DFT (r2SCAN) predicts that half-Heusler TiNiGe (F-43m) has a volume of 15 Å³/atom. Experimentally, Mn3P (I-4) has a volume of 12.13 Å³/atom (diffraction). PET-OMat-S (machine-learned potential) gives Mn3P (Cmcm) (remark: not the ground state) a volume of 11 Å³/atom. DFT (PBEsol) predicts that ordered Cs0.6Rb0.4I (C2/m) has a volume of 53 Å³/atom. SevenNet-l3i5 (machine-learned potential) predicts that Nb5MoC6 (P-62m) has a volume of 12 Å³/atom. PET-OMAD-S (machine-learned potential) predicts that MgAlGaGeN4 (Ima2) has a volume of 11 Å³/atom. PET-OMAD-S (machine-learned potential) predicts that HfPdCuGa (F-43m) has a volume of 15 Å³/atom. PET-OMat-S (machine-learned potential) predicts that Cr2In4Se7S (Cm) has a volume of 26 Å³/atom. PET-OMAD-S (machine-learned potential) gives Cu2HgSiTe3S (Cm) a volume of 25 Å³/atom. As measured, MnCO3 (R-3c) has a volume of 10.29 Å³/atom (295 K, diffraction). r2SCAN+rVV10 predicts that MnCO3 (P2/c) (remark: not the ground state) has a volume of 11 Å³/atom. DFT (PBEsol) predicts that Rb2ZrCl2I4 (C2/m) has a volume of 37 Å³/atom. rigid-ion Morse (force field) predicts that Ba5CaO6 (C2/m) has a volume of 19 Å³/atom. Experimentally, LaIr2Si2 (I4/mmm) has a volume of 17.18 Å³/atom (diffraction). PET-OMAD-S (machine-learned potential) gives LaIr2Si2 (Fmmm) a volume of 17 Å³/atom. DFT (r2SCAN) gives Sr2Ti2AsSbOF2 (I4mm) a volume of 19 Å³/atom. r2SCAN+SOC gives W4B3 (C2/m) a volume of 11 Å³/atom. PET-MAD-S 1.6 (machine-learned potential) gives HfTaGe (P4/nmm) a volume of 18 Å³/atom. SevenNet-l3i5 (machine-learned potential) gives ZrCoPt2 (I4/mmm) a volume of 16 Å³/atom.